First-principles data

When RbKPtC2 (P3m1) is calculated with PET-MAD-S 1.6 (machine-learned potential), the volume per atom is 24.7 Å³/atom. When SrPtO3 (Cmcm) is calculated with LDA, the volume per atom is 11.9 Å³/atom. When Mg4Cu3Ga (P4/mmm) is calculated with GGA-PBEsol, the volume per atom is 15.8 Å³/atom. When CoS (F-43m) is calculated with r2SCAN+rVV10, the volume per atom is 14.8 Å³/atom. Experiment gives CoS (P63/mmc) a volume of 12.66 Å³/atom (diffraction). We ran SevenNet-l3i5 (machine-learned potential) on Ti4C2GeZn (P-6m2) and found that its volume per atom is 13.6 Å³/atom. When Pb4SSe2Te (P4/mmm) (under biaxial strain of +1% in the (001) plane) is calculated with PET-MAD-S 1.6 (machine-learned potential), the volume per atom is 30.9 Å³/atom. When Ga4AlInAs2Sb4 (C2) is calculated with r2SCAN-L, the volume per atom is 27.9 Å³/atom. When BaSrTe2O8 (R-3) is calculated with MS-PBEl, the volume per atom is 18.2 Å³/atom.